Calculated properties

Compound & Symmetry & System & Theory & Result & measured \\
\hline
HgIn₄Sb₄Se & R3m & [112̄0] axis strained uniaxially by +0.8% & SOGGA & energy relative to the unstrained cell 0.265 meV/atom; uniaxial stress, positive in tension 0.367 GPa & - \\
WIrCoCu & F4̄3m & at p = 2 GPa & GGA-PBEsol & density of states within about 0.2 eV of the Fermi level 0.593 states/eV per atom; mean Fermi velocity 2.679 10⁵ m/s; spin polarisation near the Fermi level 52.06 %; largest spin moment on one atom 0.923 μB & - \\
MnCo2Ge & Fm-3m & -3% biaxial strain in the (001) plane & HSE06 hybrid DFT & net magnetic moment 1.32 μB/atom & unstrained MnCo2Ge (Fm-3m): saturation moment per atom = 1.232 μB \\
beta-O & R3̄m & - & rev-vdW-DF2 & volume 17.2 Å³/atom & - \\
Au₄In₃Sn₃Sb₂ & R3m & -0.5% isotropic strain within the (0001) plane & OFR2 & density of states within about 0.4 eV of the Fermi level 0.431 states/eV per atom & - \\
KBe₂BO₃Cl₂ & R32 & - & SevenNet-l3i5 (machine-learned potential) & bulk modulus 48 GPa & - \\
LaYO2Te & I4mm & -1.6% biaxial strain in the (001) plane & r2SCAN meta-GGA & calculated band gap 2.02 eV & - \\
Ag₃AuIn₅Sn₃ & Cm & - & SevenNet-0 (machine-learned potential) & volume 25.7 Å³/atom & - \\